Simulation summary

* AsGa3P2 (Imm2), neutral Ga_{As} center, simulation box of 30 atoms: rSCAN (remark: doubtful: the moment doesn't fit the electron count, so bands are partly filled on this k-mesh) calculated widest gap near the Fermi level 1.006 eV, calculated gap between filled and empty levels 0.000 eV
* ordered W0.5Mo0.5Se2 (P-6m2), neutral O_{i} center, simulation box of 24 atoms: DFT-PBE calculated widest gap near the Fermi level 0.716 eV, calculated gap between filled and empty levels 0.716 eV; vs experimental value: W0.5Mo0.5Se2 (monolayer, P63/mmc): optical gap 1.65 eV (monolayer, 12 K, photoluminescence)
* chalcopyrite As2BeSi (I-42d): WC calculated widest gap near the Fermi level 0.912 eV, calculated gap between filled and empty levels 0.912 eV
* Cr2MgS4 (Fd-3m), Pd_{Cr} center, 25% Pd substitution: LAK (remark: doubtful) calculated widest gap near the Fermi level 0.414 eV
* Al4MgO8Zn (F-43m), F_{O} center (next to 3 Al and 1 Mg), substitution level 1/16: DFT-PBEsol calculated widest gap near the Fermi level 3.962 eV, calculated gap between filled and empty levels 0.000 eV
* Br2Li4S2Sr (P4/mmm), Ag_{Li} center, substitution level 1/16: HSE06@PBE calculated widest gap near the Fermi level 3.804 eV, calculated gap between filled and empty levels 3.804 eV
* CuCd2GaS4 (I-42m): optB86b-vdW calculated widest gap near the Fermi level 0.617 eV, calculated gap between filled and empty levels 0.617 eV
* GeO6Si2 (C2), Sb_{Ge} center, substitution level 1/4: HSE06@PBE calculated widest gap near the Fermi level 2.322 eV, calculated gap between filled and empty levels 1.688 eV, net spin moment of the cell 1 μB, largest spin moment on one atom 0.216 μB
* ordered Ge0.625Si0.375 (P3m1): HSE06@PBE calculated widest gap near the Fermi level 0.930 eV, calculated gap between filled and empty levels 0.930 eV
* PdPtS4, neutral S_{Pd} center in a sheet, simulation box of 36 atoms: DFT-PBE calculated widest gap near the Fermi level 0.722 eV, calculated gap between filled and empty levels 0.413 eV
* Al3As2P (P3m1): DFT-HSE06 calculated widest gap near the Fermi level 2.076 eV, calculated gap between filled and empty levels 2.076 eV
* Pb4TeSe3 (Pm-3m): DFT-r2SCAN calculated widest gap near the Fermi level 0.372 eV, calculated gap between filled and empty levels 0.372 eV
* Ge3N4 (P31c), neutral Cu_{i} center, simulation box of 28 atoms: DFT-PBEsol calculated widest gap near the Fermi level 1.242 eV, calculated gap between filled and empty levels 0.000 eV
* Hf2O8SiSn (Pmmm): DFT-r2SCAN calculated widest gap near the Fermi level 2.632 eV, calculated gap between filled and empty levels 2.632 eV
* HfTiO4 (P21), Nb substituting for Ti, 12.5% Nb: DFT-HSE06 calculated widest gap near the Fermi level 3.556 eV, calculated gap between filled and empty levels 0.436 eV, net spin moment of the cell 1 μB, largest spin moment on one atom 0.563 μB; vs experimental value: HfTiO4 (orthorhombic, Pbcn): optical gap 3.42 eV (film, as deposited, indirect allowed transition, XPS Hf:Ti 0.48:0.52, optical absorption)
* GeO4Ti (P-421m): DFT-HSE06 calculated widest gap near the Fermi level 3.238 eV, calculated gap between filled and empty levels 3.238 eV
* NbO4Sc (P21): DFT-PBEsol calculated widest gap near the Fermi level 2.891 eV, calculated gap between filled and empty levels 2.891 eV; vs experimental value: NbO4Sc (monoclinic wolframite-type, P2/c): band gap 4.8 eV (powder, UV-vis diffuse reflectance)
* alpha-cristobalite GeO2 (P41212): HSE06@PBE calculated widest gap near the Fermi level 5.286 eV, calculated gap between filled and empty levels 5.286 eV; vs experimental value: GeO2 (rutile, P42/mnm): band gap 4.68 eV (10 K, optical absorption)
* tetragonal ClOY, neutral v_{Cl} center, simulation box of 24 atoms: HSE06@PBE calculated widest gap near the Fermi level 4.268 eV, calculated gap between filled and empty levels 0.830 eV, largest spin moment on one atom 0.040 μB
* GeN4Si2 (Pm), S_{N} center (site 4 of 8), 6.25% S substitution: HSEsol calculated widest gap near the Fermi level 1.887 eV, calculated gap between filled and empty levels 1.437 eV, net spin moment of the cell 0.999 μB, largest spin moment on one atom 0.094 μB
* CdPb2S2Se (P3m1), neutral Se_{Pb} center (next to 6 S), simulation box of 24 atoms: DFT-PBE calculated widest gap near the Fermi level 0.642 eV, calculated gap between filled and empty levels 0.642 eV
* Cs2S3 (Cmc21), As_{S} center (7-fold site), 5.56% As substitution: PBEsol0 (remark: doubtful) calculated widest gap near the Fermi level 2.278 eV
* B2MgO6Ti (R-3): SCAN calculated widest gap near the Fermi level 3.336 eV, calculated gap between filled and empty levels 3.336 eV
* AgTeTl (Pnma): DFT-r2SCAN calculated widest gap near the Fermi level 0.887 eV, calculated gap between filled and empty levels 0.887 eV
* half-Heusler AuScSn (F-43m), Y_{Sc} center, 6.25% Y substitution: DFT-r2SCAN calculated widest gap near the Fermi level 0.224 eV, calculated gap between filled and empty levels 0.224 eV
* CdHgSTe (P-4m2), neutral v_{Hg} center, simulation box of 32 atoms: DFT-r2SCAN calculated widest gap near the Fermi level 0.616 eV, calculated gap between filled and empty levels 0.000 eV
* BaTiO3 (Amm2), Ni substituting for Ti, under +1% of biaxial strain in the (001) plane, 25% Ni: DFT-HSE06 (remark: doubtful) calculated widest gap near the Fermi level 1.408 eV; vs experimental value: undoped BaTiO3 (perovskite, P4mm): band gap 3.3 eV (approximate)
* Cd2Ga3InO8 (R-3m): PBE0 calculated widest gap near the Fermi level 3.507 eV, calculated gap between filled and empty levels 3.507 eV
* KPt2S3 (R-3m), Se_{S} center, substitution level 1/12: HSE06@PBE calculated widest gap near the Fermi level 2.030 eV, calculated gap between filled and empty levels 2.030 eV
* Al4Ga3P7 (R3m), Pb_{Ga} center (site 3 of 3), substitution level 1/9: DFT-PBEsol calculated widest gap near the Fermi level 0.955 eV, calculated gap between filled and empty levels 0.000 eV
* O4SiZn2 phase II: HSE03 calculated widest gap near the Fermi level 4.495 eV, calculated gap between filled and empty levels 4.495 eV; vs experimental value: O4SiZn2 (willemite, R-3): band gap 5.4 eV
* ordered Ge0.5Si0.5C (P-6m2), Ga_{Ge} center, substitution level 1/9: PBEsol+D3(BJ) calculated widest gap near the Fermi level 1.369 eV, calculated gap between filled and empty levels 0.000 eV